First-principles data

## orthorhombic barium rhodium tin oxide (BaRh2SnO6) [Cmcm, orthorhombic]
HSE06 results
calculated energy gap: 3.79 eV

## Ba2PtIn2As3 [P-6m2]
r²SCAN+rVV10 results
calculated energy gap: 0.00 eV

## orthorhombic thallium calcium oxide (Tl2Ca2O5) [Cmc21, orthorhombic]
HSE06 results
calculated energy gap: 2.08 eV

## rhombohedral Na6LiSc14As7S14 [R3, rhombohedral]
HSE06 results
calculated energy gap: 0.79 eV

## corundum-type Mg4Ta2O9 [P-3c1]
HSE06 results
calculated energy gap: 6.03 eV

## monoclinic potassium zinc oxide (K4ZnO3) [Cc, monoclinic]
r2SCAN results
calculated energy gap: 1.92 eV

## orthorhombic tantalum carbide (Ta3C) [Immm, orthorhombic]
rev-vdW-DF2 results
calculated energy gap: 0.00 eV

## trigonal Ga4Si2As2TeSe3 [P3m1, trigonal]
HSE06 results
calculated energy gap: 1.10 eV

## trigonal scandium aluminum nitride (ScAl13N14) [P3, trigonal]
DD-RSH-CAM results
calculated energy gap: 6.29 eV

## monoclinic LaGdCuTiO6 [P21, monoclinic]
HSE06 results
calculated energy gap: 3.35 eV

## hexagonal hafnium(IV) sulfide (HfS2) [P63/mmc, hexagonal], start: HSE06
GW (G0W0@HSE06) results
calculated energy gap: 1.33 eV
experimental value: HfS2 (P-3m1): band gap 1.9 eV

## monoclinic Tl2CuCdScTe4 [Cm, monoclinic]
HSE06 results
calculated energy gap: 1.60 eV

## NaCu2AsS4 [Pmn21]
HSE06 results
calculated energy gap: 1.89 eV

## monoclinic gallium aluminum iodide (GaAlI4) [C2/c, monoclinic]
r2SCAN results
calculated energy gap: 2.84 eV

## Ga7AsN8 [Cm]
r²SCAN+rVV10 results
calculated energy gap: 2.22 eV

## monoclinic BNH [P21/c, monoclinic]
HSE06 results
calculated energy gap: 5.30 eV

## tetragonal copper mercury aluminum sulfide (CuHg2AlS4) [I-4, tetragonal]
DD-r²SCANH with spin-orbit coupling results
calculated energy gap: 1.24 eV

## tetragonal CuBS2 [P-4m2, tetragonal]
r2SCAN results
calculated energy gap: 0.89 eV
experimental value: CuBS2 (I-42d): optical gap 3.61 eV (at an unstated temperature, by diffuse reflectance, on a powder)

## orthorhombic lithium tungsten nickel arsenide (Li6WNiAs4) [I222, orthorhombic]
DD-RSH-CAM with spin-orbit coupling results
calculated energy gap: 1.00 eV

## orthorhombic strontium tantalum niobium oxide (SrTaNbO4) [Pmc21, orthorhombic]
HSE06 results
calculated energy gap: 1.86 eV

## tetragonal magnesium zinc selenide (MgZn3Se4) [I-42m, tetragonal]
HSE06 results
calculated energy gap: 2.74 eV

## YAl3(BO3)3(OH)3 [R3]
HSE06 with spin-orbit coupling results
calculated energy gap: 7.77 eV

## hexagonal beryllium selenide (BeSe) [P63mc, hexagonal]
HSE06 results
calculated energy gap: 3.89 eV
experimental value: BeSe (adamantine, F-43m): band gap 4.3 eV (300 K)

## monoclinic germanium antimonide (GeSb) [C2/m, monoclinic]
HSE06 results
calculated energy gap: 0.41 eV

## trigonal rubidium erbium beryllium chloride (RbErBeCl6) [P3, trigonal]
r²SCAN+rVV10 results
remark: 4f levels left out
calculated energy gap: 5.45 eV

## normal spinel magnesium gallium oxide
HSE06 results
calculated energy gap: 5.14 eV

## MgF2 [Pa-3]
r2SCAN results
calculated energy gap: 8.03 eV
experimental value: MgF2 (P42/mnm): band gap 12.0 eV

## cubic magnesium monosulfide (MgS) [F-43m, cubic]
DD-r²SCANH results
calculated energy gap: 5.74 eV

## monoclinic molybdenum carbide (Mo5C2) [C2/c, monoclinic]
r2SCAN results
calculated energy gap: 0.00 eV

## trigonal InSbSe [P3m1, trigonal]
HSE06 results
calculated energy gap: 0.36 eV

## orthorhombic HgGeS [Cmc21, orthorhombic]
HSE06 results
calculated energy gap: 0.49 eV

## tetragonal strontium vanadium molybdenum oxide (Sr2VMoO6) [P4/mmm, tetragonal]
r2SCAN results
calculated energy gap: 0.00 eV